DFT results

According to HSE06, Zn3MgSe2Te2 in P3m1, no. 156 (8 GPa) has a V/N of 24 Å³ per atom.
According to PBEsol, YTl2BiSeS3 in Pm has a V/N of 26 Å³ per atom.
According to SOGGA, NbTaAsP in Pc, no. 7 (under biaxial strain of +1.5% in the (010) plane) has a V/N of 17 Å³ per atom.
According to r2SCAN, AlBaNaH6 in F-43m, no. 216 has a V/N of 13 Å³ per atom.
At the PET-OMat-S (machine-learned potential) level, HgZn6S6Se in R3m, no. 160 shows a V/N of 22 Å³ per atom.
According to PET-MAD-S 1.6 (machine-learned potential), ScV2N3 in Immm has a V/N of 9 Å³ per atom.
At the HSE06 level, ordered Si0.5Sn0.5 in C2/c, no. 15 shows a V/N of 27 Å³ per atom.
At the PBEsol level, Ni3MgS4 in P-43m, no. 215 shows a V/N of 16 Å³ per atom.
At the r2SCAN+D3(BJ)+SOC level, Ga5InN6 in P3m1, no. 156 shows a V/N of 12 Å³ per atom.
At the r2SCAN level, GaCu2ScO4 in P-3m1, no. 164 shows a V/N of 12 Å³ per atom.
At the PET-MAD-S 1.6 (machine-learned potential) level, FrAuS in Cmcm (remark: doubtful: it relaxed to a cell whose proportions differ from the given one's by over 8%) shows a V/N of 36 Å³ per atom.
According to r2SCAN+D3(BJ), lead(IV) chloride in I-42m, no. 121 (4.5 GPa) has a V/N of 25 Å³ per atom. As measured, PbCl4 (C2/c) at ambient pressure has a volume of 30.40 Å³/atom (150 K, diffraction).
According to r2SCAN, STO in R-3, no. 148 (under biaxial strain of +1.5% in the (10-10) plane) has a V/N of 13 Å³ per atom. Measurements on unstrained SrTiO3 (Pm-3m) find a volume of 11.91 Å³/atom (diffraction).
At the OFR2 level, Pt5TiP in P4/mmm, no. 123 shows a V/N of 15 Å³ per atom.
According to PBEsol, Tl2Li2STe3 in C2, no. 5 (under biaxial strain of -0.5% in the (001) plane) has a V/N of 30 Å³ per atom.
According to LDA, Mg4ZnCdSe6 in C2/m has a V/N of 20 Å³ per atom.
At the PBEsol level, CoNi in Pm-3m, no. 221 shows a V/N of 11 Å³ per atom.
At the r2SCAN level, Mn3Nb2Ti in P4/mmm, no. 123 ([100] axis strained uniaxially by +0.5%) shows a V/N of 14 Å³ per atom.
At the PBEsol level, GaInS2Se in Cm, no. 8 (under biaxial strain of +1.5% in the (001) plane) shows a V/N of 25 Å³ per atom.
At the HSE06 level, cubic Laves phase Cr2Nb ([110] axis strained uniaxially by -2.4%) shows a V/N of 13 Å³ per atom. In experiments on unstrained Cr2Nb (Fd-3m), the volume is 14.13 Å³/atom (diffraction).
According to PBEsol, Ga2In2PSb3 in Cm, no. 8 (1.5 GPa) has a V/N of 28 Å³ per atom.
According to LDA, VB3 in C2/m, no. 12 has a V/N of 7 Å³ per atom.
At the HSE06 level, ZnMgSr in P4/nmm, no. 129 shows a V/N of 29 Å³ per atom.
According to Buckingham (force field), titanium dioxide in Pna2_1, no. 33 ([010] axis strained uniaxially by -1%) has a V/N of 25 Å³ per atom. Measurements on unstrained TiO2 (P42/mnm) find a volume of 10.38 Å³/atom (diffraction).